Computed values

Calculations on In5GaAs3PSb2 (space group P1) (ε_biax = +2.4% in the (010) plane) with DFT-r2SCAN yield a longest Ga bond length in the first coordination shell of 2.532 Å and a lattice strain perpendicular to the (010) planes of -2.483 %.
Calculations on MgHgSi2P4 (space group I-4) with PET-OMAD-S (machine-learned potential) yield a bulk modulus K of 79 GPa.
With DFT-PBEsol, we obtain for W5Ag (space group Cmmm) (ε_biax = +1% in the (001) plane) an atomic volume of 16.1 Å^3/atom.
With DFT-r2SCAN, we obtain for wolframite-type InVO4 (space group P2/c) (+3% biaxial strain in the (001) plane, other dimensions held) (remark: without LO-TO splitting) a highest phonon wavenumber at q = 0 (without LO–TO splitting) of 781 cm-1. In the lab, unstrained InVO4 (Cmcm) shows a highest zone-centre phonon of 918 cm⁻¹ (Raman).
Calculations on BaCd2AgZn (space group Fmm2) with DFT-HSE06 yield an atomic volume of 26.5 Å^3/atom.
With DFT-PBEsol, we obtain for Hg5SSeTe3 (space group R3m) (ε_[0001] = +2%, uniaxial) (remark: without LO-TO splitting) a highest phonon wavenumber at q = 0 (without LO–TO splitting) of 238 cm-1.
Calculations on HfZrTi2Nb2N6 (space group Amm2) with AM05 yield a near-Fermi-level density of states (DOS, window half-width ≈ 0.4 eV) of 0.420 states/eV per atom.
Calculations on Sn3Ge8Pb (space group P3m1) (under biaxial strain of -2.25% in the (11-20) plane, other dimensions fixed) with rVV10 yield a total energy per atom referenced to zero strain of 10.41 meV/atom and an average in-plane normal stress (+ tensile, − compressive) of -2.589 GPa.
Calculations on Ba3B2Ti3O12 (space group P-62m) (+1.6% biaxial strain in the (0001) plane, other dimensions held) with DFT-HSE06 yield a calculated minimum direct band gap of 4.049 eV.
Calculations on Si5C2Ge3 (space group R3m) (at 4 GPa) with r2SCAN+SOC yield an atomic volume of 16.0 Å^3/atom.
With PET-MAD-S 1.6 (machine-learned potential), we obtain for ScNb5 (space group Cmmm) (remark: without LO-TO splitting) a highest phonon wavenumber at q = 0 (without LO–TO splitting) of 224 cm-1.
With DFT-PBEsol, we obtain for Sr3CaMg2Se6 (space group C2) (remark: doubtful) a conduction-band effective mass of 0.39 m_0.